Simulation summary

When Mg$_2$CdSe$_3$ (Cc, monoclinic) is calculated with r2SCAN+rVV10, the lattice thermal conductivity along a at 300 K by the Boltzmann equation in r2SCAN is 5.54 W/(m K), the lattice thermal conductivity along b at 300 K by the Boltzmann equation in r2SCAN is 4.89 W/(m K), the lattice thermal conductivity along c at 300 K by the Boltzmann equation in r2SCAN is 5.57 W/(m K), the free path beyond which half of the heat is carried at 300 K by the Boltzmann equation in r2SCAN is 118.5 nm, the mean lattice thermal conductivity with one isotope of each element at 300 K by the Boltzmann equation in r2SCAN is 5.44 W/(m K) and the share of the heat-carrying phonons' scattering that is by four-phonon collisions at 300 K by the Boltzmann equation in r2SCAN is 15.8 %.

We ran r2SCAN on chalcopyrite CdGeP$_2$ (I-42d, tetragonal) and found that its lattice thermal conductivity along a at 300 K by the Boltzmann equation in r2SCAN is 13.97 W/(m K), its lattice thermal conductivity along b at 300 K by the Boltzmann equation in r2SCAN is 13.97 W/(m K), its lattice thermal conductivity along c at 300 K by the Boltzmann equation in r2SCAN is 13.97 W/(m K), its free path beyond which half of the heat is carried at 300 K by the Boltzmann equation in r2SCAN is 339.4 nm, its mean lattice thermal conductivity with one isotope of each element at 300 K by the Boltzmann equation in r2SCAN is 14.46 W/(m K) and its share of the heat-carrying phonons' scattering that is by four-phonon collisions at 300 K by the Boltzmann equation in r2SCAN is 12.0 %. In the lab, it shows a thermal conductivity of 11 W/(m K) (chalcopyrite, 300 K) and a thermal conductivity of 0.11 W/(cm K) (polycrystal, 298.2 K, n-type, stoichiometric).

We ran r2SCAN on wurtzite MgTe (P63mc) and found that its lattice thermal conductivity along a at 300 K by the Boltzmann equation in r2SCAN is 15.18 W/(m K), its lattice thermal conductivity along b at 300 K by the Boltzmann equation in r2SCAN is 15.18 W/(m K), its lattice thermal conductivity along c at 300 K by the Boltzmann equation in r2SCAN is 18.39 W/(m K), its free path beyond which half of the heat is carried at 300 K by the Boltzmann equation in r2SCAN is 114.6 nm, its mean lattice thermal conductivity with one isotope of each element at 300 K by the Boltzmann equation in r2SCAN is 17.14 W/(m K) and its share of the heat-carrying phonons' scattering that is by four-phonon collisions at 300 K by the Boltzmann equation in r2SCAN is 21.0 %.

We ran r2SCAN on BaLa$_2$PdO$_5$ (P4/mbm, tetragonal) and found that its lattice thermal conductivity along a at 300 K by the Boltzmann equation in r2SCAN is 2.59 W/(m K), its lattice thermal conductivity along b at 300 K by the Boltzmann equation in r2SCAN is 2.59 W/(m K), its lattice thermal conductivity along c at 300 K by the Boltzmann equation in r2SCAN is 2.59 W/(m K), its free path beyond which half of the heat is carried at 300 K by the Boltzmann equation in r2SCAN is 5.7 nm, its mean lattice thermal conductivity with one isotope of each element at 300 K by the Boltzmann equation in r2SCAN is 2.60 W/(m K) and its share of the heat-carrying phonons' scattering that is by four-phonon collisions at 300 K by the Boltzmann equation in r2SCAN is 11.9 %.

We ran r2SCAN+rVV10 on Cu$_2$O (Pn-3m, cubic) and found that its lattice thermal conductivity along a at 300 K by the Boltzmann equation in r2SCAN is 3.48 W/(m K), its lattice thermal conductivity along b at 300 K by the Boltzmann equation in r2SCAN is 3.48 W/(m K), its lattice thermal conductivity along c at 300 K by the Boltzmann equation in r2SCAN is 3.48 W/(m K), its free path beyond which half of the heat is carried at 300 K by the Boltzmann equation in r2SCAN is 5.8 nm, its mean lattice thermal conductivity with one isotope of each element at 300 K by the Boltzmann equation in r2SCAN is 3.52 W/(m K) and its share of the heat-carrying phonons' scattering that is by four-phonon collisions at 300 K by the Boltzmann equation in r2SCAN is 26.4 %. When it is measured, the thermal conductivity is 5.58 W/(m K) (cuprite, 299 K).

When HgCd$_2$Te$_3$ (Cc, monoclinic) is calculated with r2SCAN+rVV10, the lattice thermal conductivity along a at 300 K by the Boltzmann equation in r2SCAN is 0.90 W/(m K), the lattice thermal conductivity along b at 300 K by the Boltzmann equation in r2SCAN is 0.80 W/(m K), the lattice thermal conductivity along c at 300 K by the Boltzmann equation in r2SCAN is 0.92 W/(m K), the free path beyond which half of the heat is carried at 300 K by the Boltzmann equation in r2SCAN is 43.1 nm, the mean lattice thermal conductivity with one isotope of each element at 300 K by the Boltzmann equation in r2SCAN is 0.87 W/(m K) and the share of the heat-carrying phonons' scattering that is by four-phonon collisions at 300 K by the Boltzmann equation in r2SCAN is 33.6 %.

When In2Ga4O9 (P-3c1) is calculated with r2SCAN, the lattice thermal conductivity along a at 300 K by the Boltzmann equation in r2SCAN is 6.34 W/(m K), the lattice thermal conductivity along b at 300 K by the Boltzmann equation in r2SCAN is 6.34 W/(m K), the lattice thermal conductivity along c at 300 K by the Boltzmann equation in r2SCAN is 8.68 W/(m K), the free path beyond which half of the heat is carried at 300 K by the Boltzmann equation in r2SCAN is 43.6 nm, the mean lattice thermal conductivity with one isotope of each element at 300 K by the Boltzmann equation in r2SCAN is 7.19 W/(m K) and the share of the heat-carrying phonons' scattering that is by four-phonon collisions at 300 K by the Boltzmann equation in r2SCAN is 7.0 %.

We ran r2SCAN on Na$_2$ZnGeO$_4$ (Pc, monoclinic) and found that its lattice thermal conductivity along a at 300 K by the Boltzmann equation in r2SCAN is 6.72 W/(m K), its lattice thermal conductivity along b at 300 K by the Boltzmann equation in r2SCAN is 5.07 W/(m K), its lattice thermal conductivity along c at 300 K by the Boltzmann equation in r2SCAN is 7.34 W/(m K), its free path beyond which half of the heat is carried at 300 K by the Boltzmann equation in r2SCAN is 57.4 nm, its mean lattice thermal conductivity with one isotope of each element at 300 K by the Boltzmann equation in r2SCAN is 6.53 W/(m K) and its share of the heat-carrying phonons' scattering that is by four-phonon collisions at 300 K by the Boltzmann equation in r2SCAN is 9.0 %.

We ran r2SCAN on Cu$_2$SiTe$_2$Se (Cmc2$_1$, orthorhombic) and found that its lattice thermal conductivity along a at 300 K by the Boltzmann equation in r2SCAN is 4.92 W/(m K), its lattice thermal conductivity along b at 300 K by the Boltzmann equation in r2SCAN is 4.79 W/(m K), its lattice thermal conductivity along c at 300 K by the Boltzmann equation in r2SCAN is 5.14 W/(m K), its free path beyond which half of the heat is carried at 300 K by the Boltzmann equation in r2SCAN is 120.5 nm, its mean lattice thermal conductivity with one isotope of each element at 300 K by the Boltzmann equation in r2SCAN is 5.03 W/(m K) and its share of the heat-carrying phonons' scattering that is by four-phonon collisions in r2SCAN at 300 K is 13.02 %.

We ran r2SCAN on Y$_2$O$_2$(O$_2$) (C2/m, monoclinic) and found that its lattice thermal conductivity along a at 300 K by the Boltzmann equation in r2SCAN is 18.05 W/(m K), its lattice thermal conductivity along b at 300 K by the Boltzmann equation in r2SCAN is 18.29 W/(m K), its lattice thermal conductivity along c at 300 K by the Boltzmann equation in r2SCAN is 15.83 W/(m K), its free path beyond which half of the heat is carried at 300 K by the Boltzmann equation in r2SCAN is 42.2 nm, its mean lattice thermal conductivity with one isotope of each element at 300 K by the Boltzmann equation in r2SCAN is 17.49 W/(m K) and its share of the heat-carrying phonons' scattering that is by four-phonon collisions at 300 K by the Boltzmann equation in r2SCAN is 3.6 %.

We ran r2SCAN on Cu$_2$In$_2$TeS$_3$ (C2, monoclinic) and found that its lattice thermal conductivity along a at 300 K by the Boltzmann equation in r2SCAN is 6.69 W/(m K), its lattice thermal conductivity along b at 300 K by the Boltzmann equation in r2SCAN is 6.25 W/(m K), its lattice thermal conductivity along c at 300 K by the Boltzmann equation in r2SCAN is 6.57 W/(m K), its free path beyond which half of the heat is carried at 300 K by the Boltzmann equation in r2SCAN is 136.6 nm, its mean lattice thermal conductivity with one isotope of each element at 300 K by the Boltzmann equation in r2SCAN is 6.57 W/(m K) and its share of the heat-carrying phonons' scattering that is by four-phonon collisions at 300 K by the Boltzmann equation in r2SCAN is 16.2 %.

We ran r2SCAN on B3 ZnO and found that its lattice thermal conductivity along a at 300 K by the Boltzmann equation in r2SCAN is 52.96 W/(m K), its lattice thermal conductivity along b at 300 K by the Boltzmann equation in r2SCAN is 52.96 W/(m K), its lattice thermal conductivity along c at 300 K by the Boltzmann equation in r2SCAN is 52.96 W/(m K), its free path beyond which half of the heat is carried at 300 K by the Boltzmann equation in r2SCAN is 122.7 nm, its mean lattice thermal conductivity with one isotope of each element at 300 K by the Boltzmann equation in r2SCAN is 59.49 W/(m K) and its share of the heat-carrying phonons' scattering that is by four-phonon collisions at 300 K by the Boltzmann equation in r2SCAN is 13.8 %. As measured, ZnO (P63mc) has a thermal conductivity of 42 W/(m K) (in the basal plane, 295 K, time-domain thermoreflectance) and a thermal conductivity of 54 W/(m K) (single crystal, along c, 300 K).

When CsErCdTe$_3$ (Cmcm, orthorhombic) is calculated with r2SCAN+rVV10, the lattice thermal conductivity along a at 300 K by the Boltzmann equation in r2SCAN is 1.63 W/(m K), the lattice thermal conductivity along b at 300 K by the Boltzmann equation in r2SCAN is 0.47 W/(m K), the lattice thermal conductivity along c at 300 K by the Boltzmann equation in r2SCAN is 1.18 W/(m K), the free path beyond which half of the heat is carried at 300 K by the Boltzmann equation in r2SCAN is 15.9 nm, the mean lattice thermal conductivity with one isotope of each element at 300 K by the Boltzmann equation in r2SCAN is 1.10 W/(m K) and the share of the heat-carrying phonons' scattering that is by four-phonon collisions at 300 K by the Boltzmann equation in r2SCAN is 12.8 %.

When MgSnAsP (I2$_1$2$_1$2$_1$, orthorhombic) is calculated with r2SCAN, the lattice thermal conductivity along a at 300 K by the Boltzmann equation in r2SCAN is 12.81 W/(m K), the lattice thermal conductivity along b at 300 K by the Boltzmann equation in r2SCAN is 13.38 W/(m K), the lattice thermal conductivity along c at 300 K by the Boltzmann equation in r2SCAN is 13.88 W/(m K), the free path beyond which half of the heat is carried at 300 K by the Boltzmann equation in r2SCAN is 217.9 nm, the mean lattice thermal conductivity with one isotope of each element at 300 K by the Boltzmann equation in r2SCAN is 13.78 W/(m K) and the share of the heat-carrying phonons' scattering that is by four-phonon collisions in r2SCAN at 300 K is 8.5 %.

When Ti$_3$SiO$_8$ (P-43m, cubic) is calculated with r2SCAN, the lattice thermal conductivity along a at 300 K by the Boltzmann equation in r2SCAN is 3.69 W/(m K), the lattice thermal conductivity along b at 300 K by the Boltzmann equation in r2SCAN is 3.69 W/(m K), the lattice thermal conductivity along c at 300 K by the Boltzmann equation in r2SCAN is 3.69 W/(m K), the free path beyond which half of the heat is carried at 300 K by the Boltzmann equation in r2SCAN is 2.8 nm, the mean lattice thermal conductivity with one isotope of each element at 300 K by the Boltzmann equation in r2SCAN is 3.70 W/(m K) and the share of the heat-carrying phonons' scattering that is by four-phonon collisions at 300 K by the Boltzmann equation in r2SCAN is 12.6 %.

When HfB2O5 (P21/c) is calculated with r2SCAN, the lattice thermal conductivity along a at 300 K by the Boltzmann equation in r2SCAN is 13.91 W/(m K), the lattice thermal conductivity along b at 300 K by the Boltzmann equation in r2SCAN is 11.76 W/(m K), the lattice thermal conductivity along c at 300 K by the Boltzmann equation in r2SCAN is 13.19 W/(m K), the free path beyond which half of the heat is carried at 300 K by the Boltzmann equation in r2SCAN is 128.7 nm, the mean lattice thermal conductivity with one isotope of each element at 300 K by the Boltzmann equation in r2SCAN is 13.05 W/(m K) and the share of the heat-carrying phonons' scattering that is by four-phonon collisions at 300 K by the Boltzmann equation in r2SCAN is 2.5 %.

When CsDyZnTe$_3$ (Cmcm, orthorhombic) is calculated with r2SCAN, the lattice thermal conductivity along a at 300 K by the Boltzmann equation in r2SCAN is 1.46 W/(m K), the lattice thermal conductivity along b at 300 K by the Boltzmann equation in r2SCAN is 0.34 W/(m K), the lattice thermal conductivity along c at 300 K by the Boltzmann equation in r2SCAN is 0.82 W/(m K), the free path beyond which half of the heat is carried at 300 K by the Boltzmann equation in r2SCAN is 11.5 nm, the mean lattice thermal conductivity with one isotope of each element at 300 K by the Boltzmann equation in r2SCAN is 0.88 W/(m K) and the share of the heat-carrying phonons' scattering that is by four-phonon collisions at 300 K by the Boltzmann equation in r2SCAN is 15.0 %.

We ran r2SCAN+rVV10 on Ga$_2$BiAs (I-42d, tetragonal) (remark: without scattering by electrons) and found that its lattice thermal conductivity along a at 300 K by the Boltzmann equation in r2SCAN is 11.44 W/(m K), its lattice thermal conductivity along b at 300 K by the Boltzmann equation in r2SCAN is 11.44 W/(m K), its lattice thermal conductivity along c at 300 K by the Boltzmann equation in r2SCAN is 10.40 W/(m K), its mean lattice thermal conductivity with one isotope of each element at 300 K by the Boltzmann equation in r2SCAN is 11.14 W/(m K) and its lattice thermal conductivity in its best direction at 300 K by the Boltzmann equation in r2SCAN is 11.44 W/(m K).

When LuBiO$_3$ (R3c, rhombohedral) is calculated with r2SCAN, the lattice thermal conductivity along a at 300 K by the Boltzmann equation in r2SCAN is 3.47 W/(m K), the lattice thermal conductivity along b at 300 K by the Boltzmann equation in r2SCAN is 3.47 W/(m K), the lattice thermal conductivity along c at 300 K by the Boltzmann equation in r2SCAN is 3.49 W/(m K), the free path beyond which half of the heat is carried at 300 K by the Boltzmann equation in r2SCAN is 34.4 nm, the mean lattice thermal conductivity with one isotope of each element at 300 K by the Boltzmann equation in r2SCAN is 3.48 W/(m K) and the share of the heat-carrying phonons' scattering that is by four-phonon collisions at 300 K by the Boltzmann equation in r2SCAN is 13.7 %.

We ran r2SCAN on BaSr$_2$UN$_4$ (Fmm2, orthorhombic) and found that its lattice thermal conductivity along a at 300 K by the Boltzmann equation in r2SCAN is 3.28 W/(m K), its lattice thermal conductivity along b at 300 K by the Boltzmann equation in r2SCAN is 5.66 W/(m K), its lattice thermal conductivity along c at 300 K by the Boltzmann equation in r2SCAN is 2.66 W/(m K), its free path beyond which half of the heat is carried at 300 K by the Boltzmann equation in r2SCAN is 24.9 nm, its mean lattice thermal conductivity with one isotope of each element at 300 K by the Boltzmann equation in r2SCAN is 3.87 W/(m K) and its share of the heat-carrying phonons' scattering that is by four-phonon collisions at 300 K by the Boltzmann equation in r2SCAN is 11.3 %.

When Ca$_6$ZrO$_8$ (Fm-3m, cubic) is calculated with r2SCAN, the lattice thermal conductivity along a at 300 K by the Boltzmann equation in r2SCAN is 7.44 W/(m K), the lattice thermal conductivity along b at 300 K by the Boltzmann equation in r2SCAN is 7.44 W/(m K), the lattice thermal conductivity along c at 300 K by the Boltzmann equation in r2SCAN is 7.44 W/(m K), the free path beyond which half of the heat is carried at 300 K by the Boltzmann equation in r2SCAN is 63.3 nm, the mean lattice thermal conductivity with one isotope of each element at 300 K by the Boltzmann equation in r2SCAN is 7.55 W/(m K) and the share of the heat-carrying phonons' scattering that is by four-phonon collisions at 300 K by the Boltzmann equation in r2SCAN is 4.2 %.

When W7MoSe16 (P-6m2) is calculated with r2SCAN+D4, the lattice thermal conductivity along a at 300 K by the Boltzmann equation in r2SCAN is 47.90 W/(m K), the lattice thermal conductivity along b at 300 K by the Boltzmann equation in r2SCAN is 47.90 W/(m K), the lattice thermal conductivity along c at 300 K by the Boltzmann equation in r2SCAN is 2.00 W/(m K), the share of the heat-carrying phonons' scattering that is by four-phonon collisions at 300 K by the Boltzmann equation in r2SCAN is 2.0 %, the free path beyond which half of the heat is carried at 300 K by the Boltzmann equation in r2SCAN is 186.5 nm and the mean lattice thermal conductivity with one isotope of each element at 300 K by the Boltzmann equation in r2SCAN is 34.27 W/(m K).

When Ga$_2$BiP (I-42d, tetragonal) is calculated with r2SCAN+rVV10, the lattice thermal conductivity along a at 300 K by the Boltzmann equation in r2SCAN is 13.10 W/(m K), the lattice thermal conductivity along b at 300 K by the Boltzmann equation in r2SCAN is 13.10 W/(m K), the lattice thermal conductivity along c at 300 K by the Boltzmann equation in r2SCAN is 10.78 W/(m K), the free path beyond which half of the heat is carried at 300 K by the Boltzmann equation in r2SCAN is 238.4 nm, the mean lattice thermal conductivity with one isotope of each element at 300 K by the Boltzmann equation in r2SCAN is 12.47 W/(m K) and the share of the heat-carrying phonons' scattering that is by four-phonon collisions at 300 K by the Boltzmann equation in r2SCAN is 12.9 %.

We ran r2SCAN on petedunnite (CaZnSi$_2$O$_6$) and found that its lattice thermal conductivity along a at 300 K by the Boltzmann equation in r2SCAN is 4.20 W/(m K), its lattice thermal conductivity along b at 300 K by the Boltzmann equation in r2SCAN is 3.79 W/(m K), its lattice thermal conductivity along c at 300 K by the Boltzmann equation in r2SCAN is 7.52 W/(m K), its free path beyond which half of the heat is carried at 300 K by the Boltzmann equation in r2SCAN is 17.1 nm, its mean lattice thermal conductivity with one isotope of each element at 300 K by the Boltzmann equation in r2SCAN is 5.30 W/(m K) and its share of the heat-carrying phonons' scattering that is by four-phonon collisions at 300 K by the Boltzmann equation in r2SCAN is 9.0 %.